Computed values

DFT-PBEsol predicts that HfAg2 (P6/mmm, No. 191) has an average volume per atom of 17.8 A^3/atom.
In the lab, CuInO2 (R-3m) shows a volume of 13.60 Å³/atom (diffraction). DFT-PBEsol gives delafossite CuInO2 (R-3m) an average volume per atom of 13.6 A^3/atom.
PET-MAD-S 1.6 (machine-learned potential) predicts that Sn2Ge3S2Te3 (Cm, No. 8) has an average volume per atom of 27.3 A^3/atom.
DFT-PBEsol gives K2YTlI6 (R3) an average volume per atom of 45.2 A^3/atom.